First-principles data

## monoclinic Mn3Fe4Co (space group P2/m, no. 10)
MEAM (force field) results
softest optical mode frequency at q = 0 (negative if unstable): 68.05 cm-1

## C4H6O2 (space group P21/c)
HSE06+D3 results
calculated band gap: 4.84 eV

## Y4P3Bi (space group Pm-3m)
GGA-PBEsol results
E_f: -1.37 eV atom⁻¹

## tetragonal Zn5In2S8 (space group I-4m2, no. 119), +0.8% uniaxial strain along [110]
r²SCAN results
effective mass of electrons: 0.20 m0

## chalcopyrite AgAlSe2 (space group I-42d), +0.8% uniaxial strain along [110]
HSE results
mean atomic volume: 24.8 Å3/atom
experimental value: unstrained AgAlSe2 (I-42d): volume = 23.83 Å³/atom (diffraction)

## lacunar spinel Nb4GaS8, at 8 GPa
LAK results
density of electronic states g(E) within roughly 0.4 eV on either side of the Fermi level: 0.456 states/eV per atom

## cubic HfSTe (space group F-43m, no. 216)
HSE results
K0: 39 GPa

## monoclinic C4H8CuN2O4 (space group P21/c, no. 14), at 2 GPa
MN15 results
magnetic moment per atom: 0.05 μB/atom